Simulation summary

| formula | space group | system | method | remark | result | expt. |
|---|---|---|---|---|---|---|
| ZnCdTe₂ | P4̄m2, tetragonal | - | HSE06 | - | onset of strong absorption (10 per μm) 3.026 eV; reflectance at 589 nm 24.66 %; refractive index at 589 nm 2.967; extinction coefficient at 589 nm 0.120; refractive index at 193 nm 1.953; extinction coefficient at 193 nm 1.861 | - |
| C3H3N7O3 | P-1 | -0.8% biaxial strain in the (100) plane | CAM-B3LYP | - | calculated band gap 7.47 eV | - |
| WSnO4 | Pnna | +4.5% shear strain between [001] and [100] | HSE06 | - | calculated smallest direct gap 2.295 eV; energy relative to the unstrained cell 2.723 meV/atom; shear stress 1.415 GPa | unstrained WSnO4 (β, P213): band gap 2.7 eV (approximate) |
| CaLi₂PH | Cmcm, orthorhombic | on the lattice of Li2SrPH | r2SCAN | - | mean distance to the nearest neighbour 2.216 Å; mean distance from the Ca site to its 4 nearest neighbours 2.817 Å | - |
| ZrTiPt2Si2 | R3m | - | LAK | - | volume 18.3 Å³ per atom | - |
| AuAgMg₂Se₄ | Cmmm, orthorhombic | - | MS1 | doubtful: the gap is so narrow that the bands may be inverted | electron effective mass 0.26 electron masses | - |
| B1 beryllium monoxide | - | - | LDA | - | bulk modulus 270 GPa | BeO (P63mc): bulk modulus 214 GPa (room temperature or extrapolated to static limit) |
| Ni₃Pt₂CoFe₂ | Pmmm, orthorhombic | -0.75% uniaxial strain along [100] | MACE-MPA-0 (machine-learned potential) | - | volume 12.6 Å³ per atom | - |
| LaCsOTe | R3m, rhombohedral | - | SevenNet-0 (machine-learned potential) | - | bulk modulus 32 GPa | - |
| Ga₃PdCa₃Ge₂ | P6̄2m, hexagonal | +1% biaxial strain in the (0001) plane | PBEsol | - | volume 20.0 Å³ per atom | - |
| Hg₅Pb₂SeTe₆ | R3m, rhombohedral | - | PBEsol | - | density of states within about 0.4 eV of the Fermi level 0.421 states/eV per atom | - |
| CoIr₉Ru₂ | P4/mmm, tetragonal | -2.4% biaxial strain in the (001) plane | PBEsol | doubtful | largest spin moment on one atom 0.430 μB | - |
| Al₃InSbAs₃ | P1, triclinic | - | PBEsol | - | shear modulus (Hill average) 32.92 GPa; Young's modulus (Hill average) 84.00 GPa; Poisson's ratio (Hill average) 0.276; Vickers hardness (empirical estimate) 4.970 GPa; longitudinal speed of sound in a polycrystal 4.916 km/s | - |
| CoNi3Pd4 | R3m | on the lattice of CoNi3Cu4 | PBEsol | - | magnetic moment 0.59 μB per atom | - |
| LuY₃La₂O₉ | P3m1, trigonal | -0.8% biaxial strain in the (10-10) plane | HSE06 | - | volume 14.2 Å³ per atom | - |
| Sn₃S₂Se₄ | P3m1, trigonal | - | r2SCAN+D3(BJ) | - | density 5.399 g/cm³; mean distance to the nearest neighbour 2.656 Å; lattice constant a 3.771 Å; lattice constant c 18.39 Å; mean distance from the Sn site to its 6 nearest neighbours 2.665 Å | - |
| C₁₀H₄Bi₂S₂ | P2₁/c, monoclinic | +2% biaxial strain in the (001) plane | HSE06+D3(BJ) | doubtful | calculated smallest direct gap 0.731 eV | - |
| C₃H₆N₈ | P1̄, triclinic | at 3 GPa | r2SCAN+D3(BJ)-ATM | - | electron effective mass 4.43 electron masses | - |
| Co₃Pd | P6̄m2, hexagonal | - | MACE-MPA-0 (machine-learned potential) | - | volume 12.2 Å³ per atom | - |
| GaCu₄Zr | F4̄3m, cubic | - | PBEsol | - | lowest optical phonon at the zone centre (negative if imaginary) 81.02 cm⁻¹ | - |
| Au₆BBi₂ | Fm3̄m, cubic | - | PBEsol | - | volume 18.7 Å³ per atom | - |
| Cd₂Na₂PSb | R3m, rhombohedral | - | N12-SX | - | calculated band gap 0.20 eV | - |
| AlCo₂Zr | Pm3̄m, cubic | - | PBEsol | - | highest zone-centre vibration of the computed cell 327.7 cm⁻¹; Poisson's ratio (Hill average) 0.335; longitudinal speed of sound in a polycrystal 5.694 km/s; transverse speed of sound in a polycrystal 2.834 km/s; elastic Debye temperature 397.0 K | - |
| zinc fluorotitanate | P3̄1c, trigonal | - | DD-RSH-CAM | - | calculated smallest direct gap 10.38 eV | - |
| MgHgSeTe | Pmm2 | - | GW (G0W0@PBE) | - | calculated band gap 0.99 eV | - |
| Au₂NaRb₃Sb₂ | Pm, monoclinic | - | DSH | - | calculated band gap 1.56 eV | - |
| Hg₂CdS₂Se | R3m, rhombohedral | -0.75% biaxial strain in the (0001) plane | HSE12s | - | calculated band gap 0.73 eV | - |
| ZnO | R3m | -3% biaxial strain in the (10-10) plane | PBEsol+D3 | - | hole mass (harmonic mean over directions) 0.437 m_e | unstrained ZnO (wurtzite, P63mc): hole mass 0.59 m_e |
| VMo₄STe₉ | Cm, monoclinic | - | GAM | doubtful: it includes the strain energy of another functional's geometry | formation energy 0.01 eV per atom | - |
| In₂Ba₃O₆ | I4/mmm, tetragonal | - | vdW-DF2 | - | volume 18.8 Å³ per atom | volume 17.29 Å³/atom (diffraction) |
| Cu₅AuAg₂ | Immm, orthorhombic | - | PBEsol | - | formation energy 0.04 eV per atom | - |
| Nb₃ScC₂P₂ | P3m1, trigonal | +1% uniaxial strain along [1-100] | r2SCAN | - | density of states within about 0.2 eV of the Fermi level 0.218 states/eV per atom; energy relative to the unstrained cell 1.208 meV/atom; uniaxial stress, positive in tension 2.784 GPa | - |